First-principles data

L12 Ni3Fe [Pm-3m, no. 221] (+2.4% biaxial strain in the (001) plane) was studied in PBEsol+DMFT, where its calculated E_g equals 0.00 eV. monoclinic Li2YBiTe4 [P2/m, no. 10] was studied in PET-OMAD-S (machine-learned potential), where its volume equals 28.0 Å^3/atom. Within WC, orthorhombic Pb2GeSi7 [Imm2, no. 44] (remark: doubtful: it includes the strain energy of another functional's geometry) is found to have a heat of formation of 0.24 eV atom⁻¹. Zn4AuCu [P4/mmm] was studied in DFT (r2SCAN), where its volume equals 14.0 Å^3/atom. cubic IrCu2Al [F-43m, no. 216] was studied in vdW-DF3-opt1, where its lowest optical phonon frequency at Γ (imaginary shown as negative) equals 143.0 cm^-1. monoclinic Ba2CaNbO6 [C2/m, no. 12] was studied in LAK, where its near-Fermi-level density of states (DOS, window half-width ≈ 0.2 eV) equals 0.918 states/eV per atom. tetragonal K2PBr5 [I4mm, no. 107] was studied in DFT (LDA) (remark: doubtful), where its hole effective mass (harmonic mean over directions) equals 1.450 mₑ. Within DFT-PBEsol, tetragonal CaLaS2F [P4/nmm, no. 129] is found to have a lowest optical phonon frequency at Γ (imaginary shown as negative) of -35.88 cm^-1. Within DFT (r2SCAN), tetragonal Sc2InAl2N5 [I4mm, no. 107] is found to have an effective mass of electrons of 0.33 mₑ. Within PET-MAD-S 1.6 (machine-learned potential), tetragonal Ta2MoZn [P4/mmm, no. 123] is found to have a volume of 16.3 Å^3/atom. Within BEEF-vdW, orthorhombic Mn2Co3Tl [Cmmm, no. 65] is found to have a volume of 13.5 Å^3/atom. cubic In2Ge2O7 was studied in vdW-DF2, where its volume equals 11.6 Å^3/atom. Measurements on In2Ge2O7 (C2/m) find a volume of 12.73 Å³/atom (300 K, diffraction). Within r2SCAN+D3(BJ), 2H-VS2 is found to have a near-Fermi-level density of states (DOS, window half-width ≈ 0.2 eV) of 0.165 states/eV per atom, a spin polarization P close to the Fermi level of -54.95 % and a highest spin moment of any atom of 0.952 Bohr magnetons. Within DFT-PBEsol, tetragonal BeZnGeSiAs4 [I-4, no. 82] is found to have a volume of 20.5 Å^3/atom. Nb3Rh [Pm-3n] (+1.5% biaxial strain in the (001) plane) was studied in PET-MAD-S 1.6 (machine-learned potential), where its strain energy equals 8.740 meV per atom and its mean in-plane stress σ_∥ (positive = tensile) equals 5.270 GPa. Within DFT (LDA), tetragonal W2TaMo3 [P4mm, no. 99] (on the lattice of Ti2TaMo3) is found to have a near-Fermi-level density of states (DOS, window half-width ≈ 0.2 eV) of 0.492 states/eV per atom. Within hybrid DFT (HSE06), tetragonal HfAu2 [I4/mmm, no. 139] is found to have a heat of formation of -0.57 eV atom⁻¹. CdCo3Ge2 [P6/mmm] was studied in PBEsol+SOC, where its net magnetic moment μ equals 0.16 μ_B/atom. Within DFT-PBEsol, monoclinic NiPt2Au9 [C2/m, no. 12] is found to have a bulk modulus B of 194 GPa. monoclinic TiS2 [P2_1/c, no. 14] was studied in DFT-PBEsol, where its volume equals 17.2 Å^3/atom. In the lab, TiS2 (C2/m) shows a volume of 39.12 Å³/atom (diffraction). Within rVV10, trigonal Bi2STeI2 [P3m1, no. 156] is found to have a bulk modulus B of 24 GPa. Within DFT (r2SCAN), monoclinic Ta2VCo2Cu [C2/m, no. 12] is found to have a heat of formation of -0.06 eV atom⁻¹. orthorhombic FeAs2 [Pnnm, no. 58] (at 2 GPa) was studied in DFT-PBEsol (remark: without LO-TO splitting), where its top zone-centre optical mode equals 350 cm^-1. orthorhombic Al4NP2As [Pmm2, no. 25] was studied in DFT-PBEsol, where its volume equals 17.8 Å^3/atom.